{"formula": "CsKHgF6", "sg": "P3m1", "xc": "PET-MAD-S 1.6 (machine-learned potential)", "remark": "without LO-TO splitting", "maximum zone-center phonon frequency (no LO-TO splitting) [cm⁻¹]": 471}
{"formula": "NiPd", "sg": "R-3m", "xc": "DFT-PBEsol", "volume per atom [Å³/atom]": 13}
{"formula": "Hf2ZrMoSe8", "sg": "C2/m", "xc": "r²SCAN+rVV10", "remark": "not the ground state", "mean bond length between the Mo site and its 6 nearest neighbours [angstrom]": 2.611}
{"formula": "ZnCdTi4O10", "sg": "Amm2", "xc": "optB86b-vdW", "remark": "doubtful: it includes the strain energy of another functional's geometry", "E_f [eV/atom]": -2.7}
{"formula": "Hf4NiZn", "sg": "Cmmm", "case": "constrained to the Hf4PdZn lattice", "xc": "MACE-MPA-0 (machine-learned potential)", "lowest Γ-point phonon frequency excluding acoustic modes (imaginary reported as negative) [cm⁻¹]": -52.07}
{"formula": "RbNaZnO2", "sg": "I4mm", "xc": "r²SCAN+D3(BJ)", "electron effective mass m* [m0]": 0.55}
{"formula": "Hf2Pt2GaSb", "sg": "I-42d", "xc": "r²SCAN+D3(BJ)", "volume per atom [Å³/atom]": 20}
{"formula": "ZnHgTe2", "sg": "P3m1", "case": "+3% biaxial strain in the (11-20) plane, other dimensions held", "xc": "Stillinger-Weber (force field)", "remark": "without LO-TO splitting", "maximum zone-center phonon frequency (no LO-TO splitting) [cm⁻¹]": 255}
{"formula": "Cs2ZnCl2F3", "sg": "Cmmm", "xc": "DFT-r2SCAN", "ρ [g/cc]": 4.180, "average nearest-neighbor distance [angstrom]": 2.354, "unit-cell edge length a [angstrom]": 7.825, "unit cell dimension b [angstrom]": 11.10, "length of lattice vector c [angstrom]": 4.200, "⟨dNN⟩ for F [angstrom]": 1.959}
{"formula": "Sc2Ni2Si", "sg": "Immm", "case": "-2.25% (001) biaxial strain", "xc": "SevenNet-l3i5 (machine-learned potential)", "remark": "without LO-TO splitting", "maximum zone-center phonon frequency (no LO-TO splitting) [cm⁻¹]": 433}
{"formula": "InRuAs", "sg": "P-62m", "xc": "DFT-HSE06", "computed E_gap [eV]": 0.0}
{"formula": "In2GaAs2P", "sg": "Cm", "xc": "DFT-r2SCAN", "electron effective mass m* [m0]": 0.04}
{"formula": "Ti2PtNiAl2", "sg": "P-6m2", "xc": "DFT-r2SCAN", "unit-cell edge length a [angstrom]": 4.337, "length of lattice vector c [angstrom]": 5.371, "ρ [g/cc]": 7.658, "average nearest-neighbor distance [angstrom]": 2.546}
{"formula": "LiRuP2O6", "sg": "R3", "xc": "DFT-r2SCAN", "remark": "without LO-TO splitting", "maximum zone-center phonon frequency (no LO-TO splitting) [cm⁻¹]": 1178}
{"formula": "Sn2GeSi2", "sg": "R-3m", "case": "+1.6% (0001) biaxial strain", "xc": "DFT-r2SCAN", "volume per atom [Å³/atom]": 27}
{"formula": "Nb6Pt3CuNi2", "sg": "C2/m", "case": "under 20 GPa", "xc": "PET-OMAD-S (machine-learned potential)", "lowest Γ-point phonon frequency excluding acoustic modes (imaginary reported as negative) [cm⁻¹]": 99.51}
{"formula": "AgCuAl2Te4", "sg": "I-4", "case": "+1% (100) biaxial strain", "xc": "DFT-PBEsol", "computed E_gap [eV]": 1.0}
{"formula": "Pb4MgSe2Te3", "sg": "R3m", "xc": "DFT-HSE06", "lowest Γ-point phonon frequency excluding acoustic modes (imaginary reported as negative) [cm⁻¹]": 30.28}
{"formula": "Al2BN2P", "sg": "Imm2", "xc": "DFT-PBEsol", "electron effective mass m* [m0]": 0.32}
{"formula": "TiP-type ZrAs", "sg": "P63/mmc", "case": "at 5 GPa", "xc": "DFT-PBEsol", "300 K lattice-scattering resistivity in the basal plane [uOhm cm]": 24.68, "c-axis ρe-ph at 300 K [uOhm cm]": 35.09, "dimensionless electron–phonon coupling λel-ph": 0.203, "electron mean free path (EMFP) at 300 K [nm]": 10.81, "experiment": "ZrAs (P63/mmc) at ambient pressure: resistivity = 393 μΩ cm (powder, 300 K, four-lead)"}
{"formula": "LaAuCu4", "sg": "F-43m", "xc": "PET-OMat-S (machine-learned potential)", "vL (polycrystal) [km s⁻¹]": 3.671, "aggregate shear-wave velocity VS [km s⁻¹]": 1.708, "elastic-constant Debye temperature TD [K]": 226.7}
{"formula": "SrCa2Ni3Si6", "sg": "C2/m", "xc": "MACE-MPA-0 (machine-learned potential)", "bulk modulus B [GPa]": 89}
{"formula": "LaSnSbSe6", "sg": "P312", "xc": "TASK", "computed minimum direct band gap [eV]": 0.732}
{"formula": "Sc2IrCu", "sg": "Fm-3m", "xc": "vdW-DF-cx", "density of states within about 0.2 eV of the Fermi energy [states/eV per atom]": 0.593, "average Fermi velocity [10⁵ m/s]": 4.853}
{"formula": "Ca4BiTe2Br", "sg": "I4/mmm", "xc": "MACE-MPA-0 (machine-learned potential)", "volume per atom [Å³/atom]": 33}
{"formula": "K4CdBi2", "sg": "R-3m", "xc": "DFT-PBEsol", "remark": "without LO-TO splitting", "maximum zone-center phonon frequency (no LO-TO splitting) [cm⁻¹]": 194}
{"formula": "PbCr2O6", "sg": "P-31m", "xc": "DFT-r2SCAN", "computed E_gap [eV]": 0.0}
{"formula": "NbWSi2C4", "sg": "P3m1", "xc": "DFT-r2SCAN", "unit-cell edge length a [angstrom]": 3.146, "length of lattice vector c [angstrom]": 11.06, "ρ [g/cc]": 6.673, "average nearest-neighbor distance [angstrom]": 1.938}
{"formula": "In4NP2Sb", "sg": "P3m1", "xc": "DFT-r2SCAN", "lowest Γ-point phonon frequency excluding acoustic modes (imaginary reported as negative) [cm⁻¹]": 31.38}
{"formula": "Ca2Sc3GaTe8", "sg": "Pm", "xc": "optB88-vdW", "remark": "doubtful: it includes the strain energy of another functional's geometry", "E_f [eV/atom]": -1.1}
{"formula": "Ta8MnMo", "sg": "P-1", "case": "under 2.5 GPa", "xc": "DFT-HSE06", "volume per atom [Å³/atom]": 17}
{"formula": "cesium hexafluoroosmate(V)", "sg": "R-3m", "case": "shear strain of +1.2% between the [1-100] and [11-20] directions", "xc": "DFT-PBEsol", "net magnetization [μB per atom]": 0.4}